Computed values

At the PET-OMat-S (machine-learned potential) level, the point defect As_C (next to 4 Si) in WSiC2 [P3m1] ((0001) biaxial strain ε∥ = -0.5% (ordered-cell indexing), 1 of 16 sublattice sites) shows a substitution energy E_sub of 2.48 eV.

At the PBE+D4 level, a free-standing 2D crystal of BO2N [Pmm2] (layer count 1) (remark: doubtful: it includes the strain energy of another functional's geometry) shows an enthalpy of formation of -0.67 eV/atom.

At the GGA-PBE level, rock-salt vanadium carbide(001) surface (14.6 Å slab) shows a workfunction of 4.27 eV. In experiments on VC (Fm-3m), the work function is 3.85 eV (298 K).

According to LDA, As substituting for O in a sheet of SnO (25% As) has a separation of the outermost nuclei along the surface normal of 3.267 angstrom, a ⟨dNN⟩ (dopant site, 3-fold coordination) of 2.758 angstrom and a ΔA_atom/A_atom of 16.18 %.

At the rVV10 level, YBr (yttrium monobromide) [P-3m1] shows a mean density of states in a window of roughly ±0.2 eV centred on EF of 1.379 states/eV per atom and a ⟨vF⟩ of 2.017 10⁵ m/s.

According to MACE-MPA-0 (machine-learned potential), Y3LuAl2O9 [P31m] has a cell volume per atom of 12.9 Å3/atom.

At the GGA-PBEsol level, Sn2SiGeO8 [C2] shows an effective mass of electrons of 0.46 m_0.

At the GGA-PBEsol level, the (11-20) surface of SnGe2SeTe2 [P3m1] (8.3 Å film) shows an electron affinity (EA) of 4.11 eV.

According to PBE+D3(BJ), a sheet of Hf2ZrSe6 [C2/m] (1 layer) has an electron affinity (EA) of 5.04 eV.

At the MACE-MPA-0 (machine-learned potential) level, a neutral Zn-on-Mg antisite in MgZn3O4 [Amm2] (32-atom cell, from the pure elements) shows a defect formation enthalpy ΔHf of 2.40 eV.

According to MACE-MPA-0 (machine-learned potential), NbTaC2(110) surface [P4/mmm] (8.9 Å slab) has a γ_surf of 1.74 J m-2.

At the GGA-PBE level, R8 germanium(11-20) surface (11.1 Å film with H-terminated surfaces) shows an electron affinity (EA) of 4.00 eV.

At the vdW-DF-C09 level, the point defect Te_I in B1 potassium iodide (1 out of 16) shows a M_tot per cell of 1 Bohr magnetons and a highest spin moment of any atom of 0.798 Bohr magnetons.

At the GGA-PBEsol level, the point defect Ga_Ge (site 1 of 2) in Ge5SiN8 [I-4] (1 out of 10) shows a calculated largest gap near EF of 2.197 eV and a calculated energy gap between occupied and unoccupied states of 0.000 eV.

According to PET-OMAD-S (machine-learned potential), the (001) surface of Cu2S [P43212] (10.4 Å film) has a γ_surf of 0.59 J m-2.

According to PET-OMAD-S (machine-learned potential), Pb3SiGe4 [P-43m] has an enthalpy of formation of 0.25 eV/atom.

According to LDA, scheelite-type zirconium silicate(001) surface (10.6 Å slab) (remark: doubtful: it includes the strain energy of another functional's geometry) has a γ_surf of 1.40 J m-2.

According to PET-OMat-S (machine-learned potential), the point defect Ag_Cd in LiPt6Cd [P4/mmm] (1 out of 4) has a substitution energy E_sub of 0.77 eV.

According to r²SCAN, In4P3As(010) surface [Cm] (10.5 Å slab) has an average nearest-neighbor distance ⟨dNN⟩ of 2.543 angstrom, a film thickness t from the outermost nuclear positions of 9.055 angstrom and a shortest interatomic distance of 2.488 angstrom.

At the PBE+D4 level, GaAlAs2(11-20) surface [P3m1] (8.0 Å slab) shows an electron affinity (EA) of 3.91 eV.

According to r²SCAN, zinc-blende indium antimonide(110) surface (7.0 Å slab) has an electron affinity (EA) of 4.30 eV. When the (110) surface of InSb (F-43m) is measured, the electron affinity is 4.59 eV (single crystal, (110) face, photoelectric threshold minus gap).

According to GGA-PBE, a neutral Ga interstitial in AlGaF6 [R-3] (32-atom cell, from the pure elements) (remark: doubtful) has a defect formation enthalpy ΔHf of 4.27 eV.

At the r2SCAN+D4 level, stishovite (silica) (remark: doubtful: it includes the strain energy of another functional's geometry) shows an enthalpy of formation of -2.98 eV/atom. As measured, it has a formation enthalpy of -874.4 kJ/mol (stishovite, 298 K).

At the r²SCAN level, the neutral point defect Hf_i in HfZrO4 (HZO) [I41/a] (supercell size: 24 atoms) shows a calculated largest gap near EF of 2.759 eV and a calculated energy gap between occupied and unoccupied states of 0.885 eV.

At the HSEsol level, TiGeO4(010) surface [Cmmm] (6.5 Å slab) shows a VBM depth below vacuum of 9.06 eV.

At the GGA-PBEsol level, BaSrPb2 [Pm] shows a mean density of states in a window of roughly ±0.4 eV centred on EF of 0.473 states/eV per atom and a ΔH_mix relative to BaPb (Cmcm) and SrPb (Cmcm) of 2.455 meV/atom.

According to GGA-PBE, Ta3CN2 [Amm2] has an a of 2.937 angstrom, a length of lattice vector b of 9.232 angstrom, a lattice constant c of 5.220 angstrom, a theoretical density of 13.68 g/cm³, an average nearest-neighbor distance ⟨dNN⟩ of 2.103 angstrom and an average distance from Ta to its 3 nearest neighbors of 2.148 angstrom.

At the rSCAN level, the neutral point defect v_P in LaNi2P2 [I4/mmm] (25-atom cell, chemical potentials of the pure elements) (remark: doubtful: it includes the strain energy of another functional's geometry) shows a defect formation enthalpy ΔHf of 2.37 eV.

At the r2SCAN+D3(BJ) level, δ-gallium selenide shows a calculated E_gap of 1.32 eV. When GaSe (P63mc) is measured, the band gap is 3.0 eV (film, 2 layers, 77 K, scanning tunnelling spectroscopy).

At the GGA-PBEsol level, ZrTi3 [P63/mmc] shows an a of 5.971 angstrom, a lattice constant c of 4.696 angstrom, a theoretical density of 5.379 g/cm³, an average nearest-neighbor distance ⟨dNN⟩ of 2.895 angstrom and a shortest interatomic distance of 2.877 angstrom.

According to GGA-PBE, BaAgCuO2 [C2/c] has a B0 of 60 GPa.

At the LDA level, the neutral point defect H_i in MgRuN2 [R3m] (28-atom cell, chemical potentials of the pure elements) (remark: doubtful: it includes the strain energy of another functional's geometry) shows a defect formation enthalpy ΔHf of -0.89 eV.